Simulation summary

Crystal & Symmetry & Theory & Remark & Result & experiment \\
\hline
KMgSb & P4/nmm, #129 & DFT-PBE & - & theoretical E$_{g}$^dir 1.265 eV & - \\
MnP-type IrSi & Pnma & DFT-PBE & - & DOS within ~0.2 eV of E$_{F}$ 0.402 states/eV per atom & - \\
spinel LiTi2O4 & Fd-3m & DFT-PBE & - & volume per atom 11 A^3/atom & volume = 10.55 Å³/atom (diffraction) \\
tungsten trisulfide (WS$_{3}$) & P6/mmm, #191 & GFN1-xTB (tight binding) & - & DOS within ~0.4 eV of E$_{F}$ 0.305 states/eV per atom & - \\
GaB3N2P2 & P3m1 & HSE06@PBE & - & theoretical E$_{g}$^dir 1.075 eV & - \\
zincite (zinc oxide) & - & DFT-PBE & - & density 5.444 g/cm3; mean nearest-neighbour distance 2.003 Å; a 3.287 Å; lattice constant c 5.305 Å; average O-site bond length (4 nearest neighbors) 2.005 Å & density = 5.66 g/cm³ (zincite, 293 K), a = 3.24, c = 5.196 Å (wurtzite) \\
BaTiS3 & P63/mmc & PET-OMat-S (machine-learned potential) & - & volume per atom 23 A^3/atom & volume = 22.92 Å³/atom (diffraction) \\
ordered W$_{0.5}$Mo$_{0.5}$SSe & Pm, #6 & DFT (LDA) & doubtful: it includes the strain energy of another functional's geometry & formation energy per atom -0.9 eV/atom & - \\